DFT results

Crystal & Symmetry & System & experiment & Method & Remark & Result \\
\hline
CaMg28FeCr2O32 & Fmmm & - & - & HSE06 hybrid DFT & - & calculated band gap 2.62 eV \\
Nb3GaSi (021) & Cmmm, orthorhombic & - & - & r2SCAN meta-GGA & - & surface energy 2.46 J/m² \\
ScV6Ge6 & P6/mmm, hexagonal & - & - & r2SCAN meta-GGA & - & density 6.70 g/cm³; energy above competing phases 3 meV/atom; cohesive energy 4.72 eV/atom; states at Fermi level 0.23 per eV per atom \\
Hg2Sb3 & P-31m & - & - & r2SCAN+rVV10 & - & volume 33.7 Å³ per atom \\
As2Te3 & P21/c, monoclinic & - & As2Te3 (C2/m): volume 28.45 Å³/atom (diffraction) & r2SCAN+rVV10 & - & volume 30.8 Å³ per atom \\
Sm2Au2Hg & P4/mbm, tetragonal & - & - & r2SCAN+rVV10 & - & shear modulus 27 GPa; Young's modulus 75 GPa \\
UCoGe & Pnma, orthorhombic & - & - & r2SCAN meta-GGA & - & elongation of the equilibrium shape 1.08; flatness of the equilibrium shape 1.178; share of the equilibrium shape on its main form of face 42 %; mean surface energy of the equilibrium shape 1.41 J/m²; formation energy of a 5 nm particle -0.206 eV per atom; sphericity of the equilibrium shape 0.94 \\
Ta3O2 & Aem2, orthorhombic & - & - & HSE06 hybrid DFT & - & calculated band gap 0.00 eV \\
Nb3Pt & Fm-3m, cubic & - & - & r2SCAN meta-GGA & - & energy of formation -0.28 eV per atom \\
cubic BaSnO3 & Pm-3m & (001) surface & - & r2SCAN+rVV10 & - & surface energy 1.42 J/m² \\
Ag2CdSiTe4 & I-4, tetragonal & - & - & r2SCAN meta-GGA & - & density 5.69 g/cm³; energy above competing phases -2 meV/atom; cohesive energy 2.80 eV/atom \\
Sr3Ga2O6 & P21, monoclinic & - & - & r2SCAN meta-GGA & - & volume 16.1 Å³ per atom \\
Li7Nb12O24 & P-1 & neutral O vacancy, O-rich & - & r2SCAN meta-GGA & - & defect formation energy 5.25 eV \\
Cu3Co3Te2O12 (211) & I213, cubic & - & - & r2SCAN+U & may be polar & surface energy 1.26 J/m² \\
CrCd4In7Sn4As16 & I-4 & - & - & r2SCANh & - & largest atomic moment 3.25 μB; magnetisation 0.04 T \\
HfZrO4 & P21/c & - & - & the RPA on formation and cohesion (on r2SCAN's orbitals) & - & cohesive energy by the RPA 7.36 eV per atom \\